{"formula": "B1 BaTe", "xc": "r2SCAN0", "volume [Å³ per atom]": 43.8, "measured": "volume = 42.62 Å³/atom (diffraction)"}